Compound & Symmetry & System & Method & Volume [Å³ per atom] & experiment \\
\hline
GeSi2N4 & Pm & -1.6% uniaxial strain along [100] & GFN1-xTB (tight binding) & 11.7 & - \\
hexagonal CrWP$_{2}$I$_{2}$ & No. 187 & - & rev-vdW-DF2 & 20.0 & - \\
C40 tungsten disilicide & - & - & DFT-PBE & 13.6 & WSi2 (I4/mmm): volume 13.48 Å³/atom (diffraction) \\
trigonal AlIn$_{5}$As$_{2}$Sb$_{4}$ & No. 156 & - & DFT-PBEsol & 32.0 & - \\
NiCo2Te4 & Fd-3m & - & PET-OMat-S (machine-learned potential) & 21.2 & - \\
ScLuO3 & P3m1 & at 10 GPa & DFT-PBEsol & 10.9 & - \\
α-aluminum oxide & - & under biaxial strain of -1.2% in the (0001) plane & MACE-MPA-0 (machine-learned potential) & 8.6 & unstrained Al2O3 (R-3c): volume 8.47 Å³/atom (diffraction) \\
In5Sb3As2 & I-4m2 & -0.75% biaxial strain in the (001) plane & DFT-PBE & 33.5 & - \\